BaGd2Te4 (Pnma): calculated and measured properties

Volume. Calculations give 35.93 Å³/atom with r2SCAN+rVV10, 36.64 Å³/atom with r²SCAN and 36.88 Å³/atom with PBE+U. Experiment gives 35.64 Å³/atom (diffraction).